DFT results

When alpha-SrSiO3 [C2/c] is calculated with r2SCAN (on a learned potential's structures, which DFT didn't relax again where its forces were small, with any size correction from that potential's own relaxations), the 3D percolation barrier for interstitial H migration is 1.319 eV.

When BaAg3F6 [Cmmm] is calculated with r²SCAN, the crystal density is 5.26 g/cm³, the energy above the lowest-energy combination of other phases is 57 meV/atom and the E_coh is 3.64 eV atom⁻¹.

When B on C's site in AgC6F5 [Cmcm] is calculated with the study of a defect (r2SCAN+rVV10, against HSE06's band edges), the E_f(defect) at EF = (EV + EC)/2 for the most favorable chemical potentials is 3.83 eV.

When diyttrium trisulfate [R-3c, No. 167] is calculated with r²SCAN, the formation energy is -2.32 eV atom⁻¹. Measurements on Y2(SO4)3 (phase not stated) find a formation enthalpy of -3952 kJ/mol (298 K).

When SrCeN2 (strontium cerium nitride) [R-3m, No. 166] is calculated with r2SCAN+rVV10, the volume per atom is 17.0 Å³/atom. In experiments on it, the volume is 17.00 Å³/atom (diffraction).

When TbVO3 (terbium vanadium oxide) [Pnma, No. 62] (double counting: following, kelvin: 600) is calculated with PBEsol+DMFT at 600 K, paramagnetic (remark: 4f levels left out; 4f moments left out), the DMFT bandgap Eg in the PM phase is 0.9 eV, the largest dynamically screened local magnetic moment along a single axis in the paramagnetic phase (DMFT) is 1.92 Bohr magnetons and the maximum instantaneous local moment along a single axis (DMFT) is 2.14 Bohr magnetons.

We ran r²SCAN on Mn6RhPt intermetallic [P4/mmm, No. 123] and found that its volume per atom is 14.2 Å³/atom.

When Mn on Si's site in CdZnSi2P4 [I-4] is calculated with the study of a defect (r2SCAN, along one configuration coordinate), the full width at half-maximum (FWHM) of the defect-related PL band at 300 K is 0.21 eV and the Huang-Rhys factor of the defect is 3.3.

When cobalt digermanide [Cmce, No. 64] is calculated with GGA-PBEsol, the bulk modulus K is 147 GPa.

We ran r²SCAN on interstitial He in V2GaC [P63/mmc] and found that its E_bind (single He interstitial) is -3.80 eV, its ΔV_rel(He_i) is 9.1 Å³ and its net cell magnetic moment change ΔM for one added He atom is 0.70 Bohr magnetons.

We ran the study of a defect (r2SCAN, against HSE06's band edges) on the Al interstitial (Al_{i}) in rock-salt zinc monoxide [Fm-3m, No. 225] and found that its E_f(defect) at EF = (EV + EC)/2 for the most favorable chemical potentials is 2.08 eV and its interstitial E_f at EF = Eg/2 (elemental chemical potential) is -1.93 eV.

When calcium magnesium orthosilicate olivine is calculated with NEVPT2, the Ni²⁺ ³A_2 → ³T_2 transition energy is 0.982 eV, the E(³T_1(F)) of Ni²⁺ is 1.69 eV and the Ni²⁺ ³A_2 → ³T_1(P) transition energy is 3.30 eV.

When CrIn8Cd7Cs8F48 [P1, No. 1] is calculated with r²SCAN (remark: the magnetic order is undecided), the net spin moment is 0.06 μ_B/atom.

When scandium sesquitelluride [Fddd, No. 70] is calculated with HSE, the calculated band-gap energy is 0.60 eV.

When Cd vacancy in Mg5CdS6 [C2/m] is calculated with the study of a defect (r2SCAN, against HSE06's band edges), the E_f(defect) at EF = (EV + EC)/2 for the most favorable chemical potentials is 0.16 eV.

We ran the RPA on parting layers (on PBEsol's orbitals, with r2SCAN+rVV10's spacing and relaxation) on InSbSe [Pm, No. 6] and found that its RPA exfoliation energy is 16.0 meV/Å^2.

When Mg2CdZn2Te5 (magnesium cadmium zinc telluride) [C2, No. 5] is calculated with r2SCAN+rVV10, the hydrogenic donor ionization energy ED is 26.7 meV, the donor Bohr radius is 29.9 Å and the static permittivity εs in the screened Coulomb potential of a point charge is 9.0.

We ran HSE on LiZnPS4 [I-4] and found that its calculated band-gap energy is 3.86 eV. In the lab, it shows an optical gap of 3.38 eV (at an unstated temperature).

We ran the study of doping limits (r2SCAN+rVV10, against HSE06's band edges) on Ag2CdSnTe4 (silver cadmium tin telluride) [I-42m, No. 121] and found that its depth of the n-type pinning level below the bottom of the conduction band is 0.12 eV and its p-type Fermi-level pinning energy above the valence-band maximum is 0.07 eV.

We ran r²SCAN on Pd2AuH2 (palladium gold hydride) [I4/mmm, No. 139] and found that its formation energy is -0.09 eV atom⁻¹.

We ran r²SCAN on Li3Cu4CoO8 (lithium copper cobalt oxide) [C2/m, No. 12] and found that its elongation of the equilibrium morphology is 1.03, its Wulff shape flatness is 1.77, its area fraction of the dominant facet family in the Wulff shape is 47 %, its surface energy weighted by Wulff facet area fractions is 0.888 J/m², its formation energy E_f of 5 nm NPs is -1.155 eV atom⁻¹ and its equilibrium morphology sphericity is 0.80.

When pentamagnesium digallide [Ibam, No. 72] is calculated with r²SCAN, the formation energy is -0.14 eV atom⁻¹. In experiments on it, the formation enthalpy is -48.53 kJ/mol, or -0.07185 eV/atom (derived from measured fusion and liquid mixing enthalpies, fusion and mixing calorimetry).

When a Sb dopant on a Te site (Sb_{Te}) in ZnCu2SiTe2S2 [C2, No. 5] is calculated with the study of a defect (r2SCAN, against HSE06's band edges), the E_f(defect) at EF = (EV + EC)/2 for the most favorable chemical potentials is 0.94 eV.

We ran r²SCAN on the (20-1) surface of Ga16WTe8Se31 [Cm] (remark: may be polar) and found that its surface formation energy is 0.17 J/m².